PBEsol predicts that rhombohedral ScCuO2 has an atomic volume of 13 Å³/atom. In experiments on it, the volume is 12.75 Å³/atom (diffraction).